Volume, by material and method

monoclinic CoC2O4·2H2O: calculated: r2SCAN+U+rVV10 8.95 Å³/atom | expt.: 9.56 Å³/atom (298 K, diffraction)
Li2AlB5O10 (P21/c): calculated: r²SCAN 10.32 Å³/atom | expt.: 10.29 Å³/atom (295 K, diffraction)
K3PuP2S8 (P21/c): calculated: r2SCAN+rVV10 25.33 Å³/atom | expt.: 26.30 Å³/atom (diffraction)
Y2Co3Al9 (Cmcm): calculated: PBE 15.82 Å³/atom; r²SCAN 15.51 Å³/atom | expt.: 15.83 Å³/atom (diffraction)